First-principles data

W3Mo in Fm-3m, dilute V solute by r²SCAN → E_sol(V) -0.54 eV, E_sol(V) at the solubility limit -0.06 eV, lattice volume change per dissolved vanadium atom -2.6 Å³
hexagonal Sr3Co(CN)3 in No. 176 by r²SCAN → enthalpy of formation -0.7 eV per atom
orthorhombic YMoN2 in No. 62, (101) facet by r²SCAN → surface energy σ 2.0 J/m2
ScNb2Al4 in I4/mmm, (103) surface by r²SCAN → surface energy σ 2.0 J/m2
monoclinic TiS3 in No. 11 by r2SCAN+D4 → ρ 3.20 g cm⁻³, decomposition energy (negative if stable) -21 meV/atom; vs expt.: density 3.25 g/cm³ (x-ray)
rhombohedral Hf3ZrC2 in No. 166 by r2SCAN+rVV10, for its lowest face → specific surface energy 2.22 J/m2, work function 3.73 eV
Cu2CdGeSeS3 in Cm, (001) surface by r²SCAN → surface energy σ 0.4 J/m2
triclinic BiSb7F40 in No. 2 by HSE06 → calculated band gap including spin-orbit coupling 4.52 eV
tetragonal CaFeO2 in No. 113, S_i defect by r2SCAN+U → Δμ_tot of the cell upon incorporation of a single S atom 0.00 μ_B
triclinic HfZr15O32 in No. 1, (1-31) facet by r²SCAN → surface energy σ 1.4 J/m2
orthorhombic Tl2CrO4 in No. 62 by r2SCAN+rVV10 → modulus of elasticity in shear 12 GPa, E 32 GPa
rhombohedral B6As in No. 166, (10-11) facet by r2SCAN+rVV10 (remark: about 0.5 eV less on a face of like energy) → ionization potential (semilocal DFT) 6.79 eV, CBM depth below vacuum (semi-local functional) 3.93 eV
rhombohedral Ta7Cr in No. 166 by r2SCAN, quasi-harmonic to first order → r2SCAN-calculated average linear thermal expansivity at room temperature 6.3 ppm/K, mean linear CTE (300–1000 K, r2SCAN) 6.6 ppm/K, mode-averaged Grüneisen parameter at room temperature calculated with the r²SCAN functional 1.48, thermal pressure coefficient αK_T at room temperature calculated with r²SCAN 3.46 MPa/K
monoclinic BaGa2O4 in No. 4, (001) facet by r²SCAN → surface energy σ 1.0 J/m2
scheelite-type SrMoO4 by r²SCAN → average volume per atom 15 Å^3/atom; vs expt.: volume 14.59 Å³/atom (diffraction)
hexagonal Ta4SiC2 in No. 194 by r²SCAN → average volume per atom 14 Å^3/atom
orthorhombic BaSi2 by r²SCAN → hydrogenic acceptor ionization energy EA 29.2 meV, acceptor Bohr radius 14.2 Å, Eb (hydrogenic donor) 27.6 meV, effective Bohr radius of a hydrogenic donor 14.7 Å, ε_static (point-charge screening) 17.3
tetragonal K3Mg2Cl7 in No. 139 by HSE06 → calculated minimum direct energy gap 6.59 eV
monoclinic Cd15ReO8Te8 in No. 5 by r2SCANh → ρ 6.64 g cm⁻³, decomposition energy (negative if stable) 239 meV/atom
cubic In7GaP8 in No. 216 by r2SCAN+rVV10 → Eb (hydrogenic donor) 8.0 meV, effective Bohr radius of a hydrogenic donor 72.0 Å, ε_static (point-charge screening) 12.5
triclinic Mg7ReO6(O2)5 in No. 1 by r²SCAN → largest atomic magnetic moment 0.48 μ_B, spontaneous magnetization 0.05 T, energy of the lowest non-ferromagnetic order relative to the ferromagnetic state 2 meV per magnetic atom
tetragonal HfCo2B2 in No. 139, (112) facet, spin-restricted by r²SCAN → work function φ 4.7 eV
rhombohedral SrBiFeTiO6 in No. 146, (11-20) facet by HSE06, as a correction to r2SCAN+U+rVV10 (remark: a learned potential puts a cut that couldn't be used 0.14 J/m² lower) → HSE06 ionisation potential (IP) 7.17 eV, HSE06 electron affinity of the most stable surface 3.56 eV
hexagonal CaZn5 in No. 191 by RPBE (remark: relaxed again to a volume 10% larger than its try's) → E_ads(Cl) − E_ads(OH) (RPBE) -0.69 eV